Computed values

We ran r2SCAN+D3(BJ) on Bi3SbAs4Se4 (Cm) and found that its volume per atom is 27.4 Å3/atom.
We ran MACE-MPA-0 (machine-learned potential) on tetragonal Mg₂Co₂Si (P4/mbm) and found that its volume per atom is 14.3 Å3/atom.
When orthorhombic In₂AlAs₃ (Cmc2₁) is calculated with DFT-HSE06, the volume per atom is 26.4 Å3/atom.
When cubic TiCr₂ (Fd-3m) is calculated with DFT-PBEsol, the volume per atom is 13.0 Å3/atom. When TiCr2 (P63/mmc) is measured, the volume is 14.05 Å³/atom (diffraction).
We ran DFT-PBEsol on rhombohedral Ba₃As (R-3m) and found that its volume per atom is 53.7 Å3/atom.
We ran DFT-r2SCAN on orthorhombic Zr₂TiNi₄Si₄ (Imm2) and found that its volume per atom is 13.7 Å3/atom.
When tetragonal Fe₂CoPt (I-4m2) is calculated with SevenNet-l3i5 (machine-learned potential), the volume per atom is 12.5 Å3/atom.
We ran DFT-PBEsol on orthorhombic Ti₃Pb (Cmcm) and found that its volume per atom is 17.9 Å3/atom.
When tetragonal Hf₂PdCu₂ (P4/mbm) is calculated with SevenNet-0 (machine-learned potential), the volume per atom is 16.5 Å3/atom.
We ran SOGGA on WIr3 (Pm-3m) and found that its volume per atom is 14.2 Å3/atom. Experimentally, WIr3 (P63/mmc) has a volume of 14.35 Å³/atom (diffraction).
When D019 La₃Al is calculated with SevenNet-0 (machine-learned potential), the volume per atom is 30.9 Å3/atom.
We ran DFT-PBEsol on trigonal SrBeSbH (P3m1) and found that its volume per atom is 18.4 Å3/atom.